Calculated properties

At the HSE06 level, K2SrTa2O7 (space group I4/mmm) (at 12 GPa) shows a calculated energy band gap of 3.58 eV. In experiments on K2SrTa2O7 (I4/mmm) at ambient pressure, the band gap is 3.8 eV (powder, diffuse reflectance).